Compound & Space group & Theory & Atomic volume [Å^3/atom] & measured \\
\hline
nickel selenate (NiSeO4) & Cmcm & r2SCAN+U & 11.7 & volume = 11.58 Å³/atom (diffraction) \\
NbVO5 & P21/c & r2SCAN+U+rVV10 & 15.8 & - \\